Calculated properties

formula & symmetry & experiment & theory & remark & formation energy [eV/atom] \\
\hline
CaPt3B2 & P6/mmm, #191 & - & SevenNet-l3i5 (machine-learned potential) & - & -0.5 \\
Ag2ZnO4 & I41/a, #88 & - & r2SCAN meta-GGA & - & -0.4 \\
TaNb5 & Cmmm, #65 & - & RPA@r2SCAN & doubtful: it includes the strain energy of another functional's geometry & 0.0 \\
Al4N3P & I-42m, #121 & - & MACE-MPA-0 (machine-learned potential) & - & -1.0 \\
MoSi4C5 & P3m1, #156 & - & HSE06 hybrid DFT & - & 0.0 \\
TiHfCN & P4mm, #99 & - & HSE06 hybrid DFT & - & -1.4 \\
Ta4AlGe & I422, #97 & - & DFT (PBEsol) & - & -0.3 \\
YZn2Ge & Amm2, #38 & - & PET-OMat-S (machine-learned potential) & - & -0.4 \\
Ru3InSiGe & I4/mmm, #139 & - & rev-vdW-DF2 & doubtful: it includes the strain energy of another functional's geometry & -0.2 \\
B5N3P2 & Cm, #8 & - & r2SCAN meta-GGA & - & -0.6 \\
LiAgHgSiSe3Te & P1 & - & r2SCAN meta-GGA & - & -0.5 \\
ZrTaNb2N4 & P4mm, #99 & - & HSE06 hybrid DFT & doubtful: it includes the strain energy of another functional's geometry & -1.2 \\
La4C4SO3 & Cm, #8 & - & DFT (PBEsol) & - & -1.6 \\
In5AlSb6 & R3, #146 & - & DFT (PBEsol) & - & -0.1 \\
TaNb2Ag6In3 & Cmmm, #65 & - & DFT (PBEsol) & - & 0.1 \\
BaSr3Au4Sb4 & C2/m, #12 & - & DFT-LDA & doubtful: it includes the strain energy of another functional's geometry & -0.9 \\
Cu2AlGaI8 & C2 & - & DFT (PBEsol) & - & -0.6 \\
CaAsN & P21/m & - & HSE06 hybrid DFT & - & -0.7 \\
Ti3Au & Cmcm, #63 & - & HSE06 hybrid DFT & - & -0.2 \\
TaNb2Co6Cu3 & Immm, #71 & - & HSE06 hybrid DFT & - & 0.2 \\
MoTaNb2C2 & P3m1, #156 & - & r2SCAN meta-GGA & - & -0.5 \\
MgAuPtAl & F-43m, #216 & - & PET-OMat-S (machine-learned potential) & - & -0.7 \\
Ti2Si3C5 & Imm2, #44 & - & DFT (PBEsol) & - & -0.1 \\
Ti3MoN4 & P-6m2, #187 & - & LAK & - & -1.3 \\
Ba2Ta2Se2OF2 & I4/mmm, #139 & - & HSE06 hybrid DFT & - & -2.2 \\
BeAg2TiS4 & I-42m & - & MS1 & - & -0.7 \\
PtRhCuAl3 & Pmm2 & - & HSE06 hybrid DFT & - & -0.5 \\
WPtCu & P4/nmm, #129 & - & HSE06 hybrid DFT & - & -0.2 \\
LaGa2 & P6/mmm & formation enthalpy = -0.7172 eV/atom (298 K, direct synthesis calorimetry) & RPA@r2SCAN & - & -0.8 \\
TaZr2CN2 & I4mm & - & r2SCAN+SOC & - & -1.4 \\
ordered Ga0.5Al0.5Te & P-6m2, #187 & - & r2SCAN meta-GGA & doubtful: it includes the strain energy of another functional's geometry & -0.5 \\
NaTlAu2Te2 & P-3m1, #164 & - & DFT (PBEsol) & - & -0.3 \\